First-principles data

Experiment gives TiSe (phase not stated) a formation enthalpy of -222 kJ/mol (298.15 K, provisional value, uncertainty 42 kJ/mol, phase homogeneity range uncertain, calorimetry).
Q: What does DFT-r2SCAN give for NiAs-type TiSe (space group P63/mmc)?
A: The formation energy is -1.25 eV per atom.

Q: What does r2SCAN+rVV10 give for CaAgBi (space group #186)?
A: The bulk modulus is 53 GPa.

Q: What does DFT-r2SCAN give for LuSc3(BO3)4 (space group #155)?
A: The formation energy is -3.26 eV per atom.

Q: What does DFT-r2SCAN give for NbSCl (space group R3m)?
A: The net magnetic moment is 0.00 μB per atom.

Q: What does DFT-r2SCAN give for HfOsSi (space group #62)?
A: The density is 13.87 g/cm³, the energy above competing phases is 9 meV/atom, the cohesive energy is 7.28 eV/atom and the states at Fermi level is 0.07 per eV per atom.

Task: estimate the r2SCAN+rVV10 result for BaGa2Ge2O8 (space group #14).
Answer: bulk modulus 47 GPa

In the lab, FeGaO3 (orthorhombic Pc2_1n, Pna21) shows a saturation moment per atom of 0.09 μB (ceramic, 5 K, vibrating sample magnetometry).
Task: estimate the DFT-r2SCAN result for polar corundum FeGaO3.
Answer: net magnetic moment 0.00 μB per atom

Task: estimate the DFT-PBE result for BaAsBr (space group #62).
Answer: formation energy -1.48 eV per atom

Task: estimate the DFT-HSE06 result for Ag2TeI6 (space group #5).
Answer: computed band gap 2.03 eV

Q: What does DFT-r2SCAN give for MgClF (space group P213)?
A: The volume is 14.6 Å³ per atom.

Q: What does DFT-PBE give for KMnFeF6 (space group #216)?
A: The net magnetic moment is 0.00 μB per atom.

Task: estimate the r2SCAN+D3 result for Zr2Pt2GaSb (space group #31).
Answer: volume 20.5 Å³ per atom

Q: What does DFT-HSE06 give for Ba3Pd2O4Br2 (space group #139)?
A: The computed least direct gap is 1.51 eV and the density is 6.19 g/cm³.

Task: estimate the DFT-PBEsol result for Li4BaCdTe4 (space group #119).
Answer: density 4.80 g/cm³

Task: estimate the DFT-r2SCAN result for TiTaGaC (space group #160).
Answer: formation energy -0.75 eV per atom

Q: What does DFT-r2SCAN give for YNb3N4 (space group #166)?
A: The shear modulus is 147.1 GPa and the Young's modulus is 375 GPa.

Task: estimate the DFT (r2SCAN) result for breathing pyrochlore LiGaCr4O8.
Answer: band gap of the r2SCAN run from which G0W0 starts 2.48 eV

Task: estimate the DFT-PBEsol result for AuInTe2 (space group #72).
Answer: formation energy -0.16 eV per atom

Task: estimate the r2SCAN+U result for LiFeP2O7 (space group #5).
Answer: density 3.38 g/cm³ and energy above competing phases -29 meV/atom

Task: estimate the r2SCAN+rVV10 result for K3AuHg2Pb2 (space group #12).
Answer: computed band gap 0.00 eV

Q: What does DFT-r2SCAN give for Mn3Pt2Sn2 (space group #122)?
A: The density is 10.49 g/cm³, the energy above competing phases is -22 meV/atom, the cohesive energy is 4.45 eV/atom and the states at Fermi level is 0.17 per eV per atom.

Q: What does DFT-r2SCAN give for Pd2SI2 (space group #141)?
A: The volume is 30.6 Å³ per atom.

Task: estimate the r2SCAN+D4 result for PCl3 (space group Pnma).
Answer: formation energy -0.86 eV per atom

Q: What does DFT-PBE give for Cs2LuInBr6 (space group #14)?
A: The formation energy is -1.65 eV per atom.